TiHf2B6 (P6/mmm) by WC => near-Fermi-level density of states (DOS, window half-width ≈ 0.2 eV) 0.119 states/eV per atom
trigonal AuS2Sc (P3m1) by r²SCAN+D3(BJ)-ATM => average volume per atom 20 Å³/atom
orthorhombic Ir5Mo (Cmmm) by GAM (remark: without LO-TO splitting) => highest-frequency Γ mode without LO–TO splitting 233 1/cm
trigonal AgCl6KSn (P312) by HSE06 hybrid DFT => wavenumber of the lowest-lying optical phonon at the Brillouin zone centre (negative if imaginary) 23.05 1/cm
skippenite (Bi2Se2Te), ε_biax = +0.75% in the (0001) plane by SCAN+rVV10 => average volume per atom 31 Å³/atom; vs expt.: unstrained Bi2Se2Te (R-3m): volume = 29.43 Å³/atom (diffraction)
NiAuAl2 (R3m) by DFT (PBEsol) (remark: without LO-TO splitting) => highest-frequency Γ mode without LO–TO splitting 356 1/cm
trigonal BeCd2SeTe2 (P3m1) by DFT (PBEsol) => heat of formation -0.3 eV/atom
CdHg2MnS4 (Cm) by DFT-LDA (remark: not the ground state) => heat of formation -0.4 eV/atom
trigonal MoNbSSe3 (P3m1) by r²SCAN+D3(BJ) => heat of formation -0.9 eV/atom
Ba2ZrSnO6 (Fm-3m) by DFT (PBEsol) => mean high-frequency relative permittivity 4.681, long-wavelength index of refraction (isotropic average) 2.164, Δn (n_e − n_o) 0.000
orthorhombic BaO6PdPt2 (Cmmm) by r²SCAN+rVV10 => average volume per atom 13 Å³/atom
trigonal Al8LaZn3 (P3m1) by r2SCAN meta-GGA => heat of formation 0.0 eV/atom
tetragonal FeLaSb2 (P4/nmm) by PBEsol+DMFT (remark: not the ground state) => largest local d moment surviving at long times in the paramagnet 1.258 μB, largest equal-time local magnetic moment of any d shell 2.079 μB, quasi-particle mass in units of the bare band mass 1.946
stannite BeCu2S4Sn by optB86b-vdW => calculated VBM–CBM gap 0.0 eV
monoclinic ordered Ba2Se0.5S2.5 (Cm) by DFT (PBEsol) => ε_s 20
tetragonal AgAuInPd (I-4m2) by optPBE-vdW => heat of formation -0.2 eV/atom